With PET-OMAD-S+D3(BJ) (machine-learned potential), we obtain for ZrTeS4 in P2/m an incompressibility of 43 GPa.

With PBEsol, we obtain for Sr5PbS6 in P-31m an incompressibility of 53 GPa.

With EAM (force field), we obtain for FeNi8Au2 in C2/m an incompressibility of 145 GPa.

With HSE06, we obtain for Rh2AgGe in Fm-3m an incompressibility of 203 GPa.

Calculations on ordered TaPdAl0.5In0.5 in P-4m2 with HSE06 yield an incompressibility of 163 GPa.

With MACE-MPA-0 (machine-learned potential), we obtain for IrGe in P213 an incompressibility of 214 GPa.

In the lab, AgGaO2 (R-3m) shows a bulk modulus of 172 GPa (delafossite, powder, high-pressure X-ray diffraction). With PBEsol, we obtain for α-AgGaO2 in R-3m an incompressibility of 156 GPa.

With MACE-MPA-0 (machine-learned potential), we obtain for Zr2MnIr2CuAl2 in P-4m2 an incompressibility of 152 GPa.